When Ti3Au2Ga in P4/mmm, no. 123 (keeping the Ti3Pt2Ga lattice) is calculated with DFT (r2SCAN), the nearest-neighbor distance averaged over all atoms is 2.756 Å and the mean distance between the gold site and the 12 closest atoms is 2.812 Å. We ran hybrid DFT (HSE06) on ZrPd2O6 in P-31m, no. 162 (uniaxial [1-100] strain of +1%) and found that its calculated VBM–CBM gap is 2.70 eV. When LaPdAs in I41md, no. 109 is calculated with DFT (r2SCAN), the ΔH_f is -1.36 eV atom⁻¹. When Fr2CuAgS3O in Cm, no. 8 is calculated with PET-MAD-S 1.6 (machine-learned potential) (remark: doubtful: it relaxed to a cell whose proportions differ from the given one's by over 8%), the highest phonon frequency at q = 0 for the cell used in the calculation is 572.8 cm^-1. We ran DFT (r2SCAN) on BeCa2O3 in Imm2, no. 44 and found that its ε_∞ (isotropic average) is 3.664 and its mean long-wavelength refractive index is 1.914. We ran hybrid DFT (HSE06) on Al5C3N in P63mc, no. 186 and found that its calculated VBM–CBM gap is 1.74 eV. In the lab, Al5C3N (alloy, P63/mmc) shows a band gap of 2.2 eV. When CaLaCu in Cmcm, no. 63 is calculated with SevenNet-l3i5 (machine-learned potential), the mean atomic volume is 30.4 Å³ per atom. We ran hybrid DFT (HSE06) on Pb2TeBr2 in R-3m, no. 166 and found that its calculated min. direct gap is 2.278 eV. When Ca2Cu2AsSb in P-6m2, no. 187 is calculated with r2SCAN+SOC, the ΔH_f is -0.84 eV atom⁻¹. We ran PET-MAD-S 1.6 (machine-learned potential) on Lu2CS in P63/mmc, no. 194 and found that its frequency of the lowest Γ-point optical mode (negative values denote imaginary frequencies) is 58.68 cm^-1. When Ba4PI4Br in C2/m, no. 12 (+0.8% equibiaxial strain in (100)) is calculated with vdW-DF2, the calculated min. direct gap is 1.630 eV. When magnesium telluride (MgTe) in R-3m, no. 166 (-0.5% equibiaxial strain in (0001)) is calculated with HSE06+D3(BJ), the calculated min. direct gap is 2.956 eV. In experiments on unstrained MgTe (F-43m), the band gap is 3.6 eV.